Calculated properties

Within r²SCAN, a random alloy of Cu2ZnGe0.875Sn0.125S4 [I-42m] is found to have an average first-neighbour Ge–S interatomic distance of 2.26 Å and an average first-neighbour Sn–S interatomic distance of 2.42 Å.

The (001) surface plane of triclinic calcium pyrovanadate (Ca2V2O7) [P-1] (O-terminated, with O and CaO beneath, from the bulk band edges) was studied in HSE06, where its EA equals 3.31 eV.

Within r2SCAN+rVV10 with HSE06 band edges, Al-site Mg in cubic ordered Ga0.25Al0.75Sb [P-43m] (defect formation energy minimized over growth conditions) is found to have a formation energy for EF in the middle of the band gap of 0.44 eV.

monoclinic ZrCr5P3 [P21/m] was studied in r²SCAN, where its volume equals 13.3 Å3/atom. When ZrCr5P3 (P21/m) is measured, the volume is 13.13 Å³/atom (293 K, diffraction).